Computed values

Compound & Space group & Case & Functional & Average volume per atom [Å³/atom] & measured \\
\hline
MgAgAlTe3 & Cm & - & HSE03 & 32.0 & - \\
dimagnesium silicide (Mg$_{2}$Si) & P4/nmm & - & HSE06 & 19.9 & Mg2Si (Fm-3m): volume 21.34 Å³/atom (diffraction) \\
A15 Mo$_{3}$Sn & - & +1.6% equibiaxial strain in (110) & vdW-DF-cx & 16.6 & - \\
ThTl2F6 & P-62m & - & PBEsol & 17.2 & - \\